Simulation summary

BEEF-vdW gives cubic zirconium tungstate (space group P2₁3) an isotropic modulus of rigidity of 31.0 GPa, an E (polycrystalline average) of 82.8 GPa, an isotropic Poisson's ratio of 0.335, an elastic stiffness c11 of 132 GPa, an elastic stiffness c12 of 59.6 GPa and an elastic stiffness c13 of 59.6 GPa. When it is measured, the C11 is 127.6 GPa (alpha, cubic, single crystal, 300 K, pulse-echo ultrasound) and the C12 is 75.5 GPa (0 K, resonant ultrasound). rev-vdW-DF2 predicts that h-holmium manganite has an isotropic modulus of rigidity of 73.6 GPa, an E (polycrystalline average) of 192 GPa, an isotropic Poisson's ratio of 0.304, an elastic stiffness c11 of 222 GPa, an elastic stiffness c12 of 110 GPa and an elastic stiffness c13 of 128 GPa. r2SCANh gives CuSiO₃·H₂O dioptase an isotropic modulus of rigidity of 45.5 GPa, an E (polycrystalline average) of 119 GPa, an isotropic Poisson's ratio of 0.306, an elastic stiffness c11 of 164 GPa, an elastic stiffness c12 of 75.9 GPa and an elastic stiffness c13 of 64.5 GPa. revPBE gives chalcopyrite copper aluminum sulfide an isotropic modulus of rigidity of 34.6 GPa, an E (polycrystalline average) of 89.8 GPa, an isotropic Poisson's ratio of 0.297, an elastic stiffness c11 of 101 GPa, an elastic stiffness c12 of 56.9 GPa and an elastic stiffness c13 of 60.4 GPa. B3LYP predicts that wurtzite cadmium selenide has an isotropic modulus of rigidity of 16.6 GPa, an E (polycrystalline average) of 44.3 GPa, an isotropic Poisson's ratio of 0.333, an elastic stiffness c11 of 67.8 GPa, an elastic stiffness c12 of 35.6 GPa and an elastic stiffness c13 of 28.9 GPa. Experimentally, it has a shear modulus of 15.3 GPa, a Young's modulus of 42.17 GPa (polycrystal, 295 K, from pulse-echo speeds of sound), a Poisson's ratio of 0.37, a C11 of 74.6 GPa, a C12 of 45.16 GPa (hexagonal, single crystal, 298 K) and a C13 of 39.3 GPa (single crystal, 298 K). revTPSS gives NaCl (table salt) an isotropic modulus of rigidity of 15.2 GPa, an E (polycrystalline average) of 37.6 GPa, an isotropic Poisson's ratio of 0.239, an elastic stiffness c11 of 51.5 GPa, an elastic stiffness c12 of 10.2 GPa and an elastic stiffness c13 of 10.2 GPa. In experiments on it, the shear modulus is 14.7 GPa, the Young's modulus is 40 GPa (rock salt), the Poisson's ratio is 0.26 (single crystal, 300 K, isotropic average of handbook single-crystal elastic constants), the C11 is 48.7 GPa (cubic, single crystal, 298 K) and the C12 is 12.4 GPa (single crystal, 298 K, adiabatic). optB88-vdW predicts that rhombohedral bismuth(III) selenide (space group R3̄m) has an isotropic modulus of rigidity of 20.2 GPa, an E (polycrystalline average) of 50.6 GPa, an isotropic Poisson's ratio of 0.249, an elastic stiffness c11 of 79.8 GPa, an elastic stiffness c12 of 22.8 GPa and an elastic stiffness c13 of 20.8 GPa. Experimentally, Bi2Se3 (rhombohedral, R-3m) has a Young's modulus of 58.6 GPa (298 K, 360 nm polycrystalline (001)-oriented film on sapphire, nanoindentation). PBE predicts that SrIn2As2 (space group P63/mmc) has an isotropic modulus of rigidity of 28.0 GPa, an E (polycrystalline average) of 69.1 GPa, an isotropic Poisson's ratio of 0.232, an elastic stiffness c11 of 81.9 GPa, an elastic stiffness c12 of 22.5 GPa and an elastic stiffness c13 of 24.2 GPa. optB88-vdW gives MgCu2-type cerium dialuminide an isotropic modulus of rigidity of 44.1 GPa, an E (polycrystalline average) of 109 GPa, an isotropic Poisson's ratio of 0.239, an elastic stiffness c11 of 143 GPa, an elastic stiffness c12 of 33.4 GPa and an elastic stiffness c13 of 33.4 GPa. In experiments on CeAl2 (Fd-3m), the Poisson's ratio is 0.168. PBE+D3 gives orthorhombic BeSiN2 (space group Pna21) an isotropic modulus of rigidity of 178 GPa, an E (polycrystalline average) of 425 GPa, an isotropic Poisson's ratio of 0.193, an elastic stiffness c11 of 506 GPa, an elastic stiffness c12 of 126 GPa and an elastic stiffness c13 of 80.5 GPa. PBEsol gives Ca₃Cr₂Si₃O₁₂ garnet an isotropic modulus of rigidity of 88.5 GPa, an E (polycrystalline average) of 223 GPa, an isotropic Poisson's ratio of 0.261, an elastic stiffness c11 of 294 GPa, an elastic stiffness c12 of 86.2 GPa and an elastic stiffness c13 of 86.2 GPa. In the lab, it shows a shear modulus of 92 GPa (uvarovite, garnet, single crystal, 298 K), a C11 of 304 GPa (uvarovite, garnet, single crystal, 298 K) and a C12 of 91 GPa (uvarovite, garnet, single crystal, 298 K). MS2 gives hcp dysprosium an isotropic modulus of rigidity of 26.6 GPa, an E (polycrystalline average) of 65.6 GPa, an isotropic Poisson's ratio of 0.236, an elastic stiffness c11 of 72.2 GPa, an elastic stiffness c12 of 18.9 GPa and an elastic stiffness c13 of 26.5 GPa. Experimentally, Dy (P63/mmc) has a shear modulus of 25.4 GPa (low reliability), a Young's modulus of 61.4 GPa (CRC handbook value), a Poisson's ratio of 0.24 (298 K), a C11 of 74.66 GPa (α, hcp, single crystal, 298 K, adiabatic), a C12 of 25 GPa (hexagonal, single crystal, 4.2 K) and a C13 of 21.8 GPa (hexagonal, single crystal, 298 K). vdW-DF-cx gives titanium silicocarbide MAX phase an isotropic modulus of rigidity of 147 GPa, an E (polycrystalline average) of 352 GPa, an isotropic Poisson's ratio of 0.198, an elastic stiffness c11 of 380 GPa, an elastic stiffness c12 of 92.9 GPa and an elastic stiffness c13 of 109 GPa. Experimentally, it has a shear modulus of 139 GPa, a Young's modulus of 326 GPa and a Poisson's ratio of 0.2 (298 K). BEEF-vdW predicts that spinel tin(IV) nitride (space group Fd3̄m) has an isotropic modulus of rigidity of 92.8 GPa, an E (polycrystalline average) of 231 GPa, an isotropic Poisson's ratio of 0.246, an elastic stiffness c11 of 234 GPa, an elastic stiffness c12 of 111 GPa and an elastic stiffness c13 of 111 GPa. Experimentally, it has a shear modulus of 64 GPa (γ, spinel, nanoindentation). BEEF-vdW predicts that åkermanite (dicalcium magnesium disilicate) has an isotropic modulus of rigidity of 34.9 GPa, an E (polycrystalline average) of 92.1 GPa, an isotropic Poisson's ratio of 0.319, an elastic stiffness c11 of 145 GPa, an elastic stiffness c12 of 75.9 GPa and an elastic stiffness c13 of 43.9 GPa. In experiments on Ca2MgSi2O7 (P-421m), the C11 is 175 GPa (295 K, piezoelectric resonance) and the C13 is 66 GPa (295 K, piezoelectric resonance). vdW-DF3-opt2 gives bcc potassium metal an isotropic modulus of rigidity of 1.31 GPa, an E (polycrystalline average) of 3.55 GPa, an isotropic Poisson's ratio of 0.350, an elastic stiffness c11 of 4.4 GPa, an elastic stiffness c12 of 3.7 GPa and an elastic stiffness c13 of 3.7 GPa. Experiment gives it a shear modulus of 1.3 GPa (bcc), a Young's modulus of 3.6 GPa (bcc), a Poisson's ratio of 0.35 (bcc), a C11 of 3.7 GPa (300 K) and a C12 of 3.14 GPa (bcc, single crystal, 298 K).